Simulation summary

Crystal & Symmetry & System & Method & Remark & ω_max(Γ) [cm^-1] & experiment \\
\hline
Nb1 Te2 & P6₃/mmc, No. 194 & - & r²SCAN+rVV10 & without LO-TO splitting & 258 & Nb1 Te2 (monoclinic distorted 1T, C2/m): highest zone-centre phonon 254.1 cm⁻¹ (Raman spectroscopy) \\
As2 Ca1 Mg2 & P3̄m1, No. 164 & biaxially strained by +1.6% in the (0001) plane & PET-OMat-S+D3(BJ) (machine-learned potential) & without LO-TO splitting & 275 & - \\
natrite (Na₂CO₃) & - & biaxially strained by +0.75% in the (001) plane & DFT-r2SCAN & without LO-TO splitting & 1452 & Na2CO3 (C2/m): highest zone-centre phonon 1425 cm⁻¹ (film, 80 K, infrared absorption) \\
O6 Sn2 Ti1 Zr1 & P4/mmm, No. 123 & - & SevenNet-0 (machine-learned potential) & without LO-TO splitting & 733 & - \\
ScIn3C3 & P-6m2 & - & DFT-r2SCAN & without LO-TO splitting & 530 & - \\
Co5 Fe2 Mn1 Pt4 & Pmmm, No. 47 & - & SevenNet-l3i5 (machine-learned potential) & without LO-TO splitting & 240 & - \\
1T-PtSe₂ & P3̄m1, No. 164 & - & PBE+D3(BJ) & without LO-TO splitting & 216 & - \\
Ge1 Si1 & Pmma, No. 51 & biaxially strained by -1% in the (010) plane & DFT-PBEsol & without LO-TO splitting & 492 & Si0.5Ge0.5 (diamond-type random alloy, Fd-3m): highest zone-centre phonon 490 cm⁻¹ (film, 300 K, Raman scattering) \\
Ac2 Sn1 Zn1 & Fm3̄m, No. 225 & biaxially strained by -0.5% in the (001) plane & DFT-r2SCAN & without LO-TO splitting & 112 & - \\
P3 Sb5 Zr4 & Pm, No. 6 & - & PET-OMat-S (machine-learned potential) & without LO-TO splitting & 328 & - \\
Cr1 In2 O6 & P3̄1m, No. 162 & uniaxial [0001] strain of +3%, laterally clamped & MACE-MPA-0+D3(BJ) (machine-learned potential) & without LO-TO splitting & 556 & - \\
Al1 Cu2 Ga1 O4 & P3̄m1, No. 164 & +1% uniaxial strain parallel to [112̄0] & DFT-PBEsol & without LO-TO splitting & 773 & - \\